First-principles data

crystal, symmetry, functional, volume [Å^3/atom], experimental value
TaNbN2Cl2, Pmm2, DFT (r2SCAN), 18.5, -
brannerite-type ZnV2O6, -, DFT (PBEsol), 10.9, ZnV2O6 (C2): volume 11.07 Å³/atom (diffraction)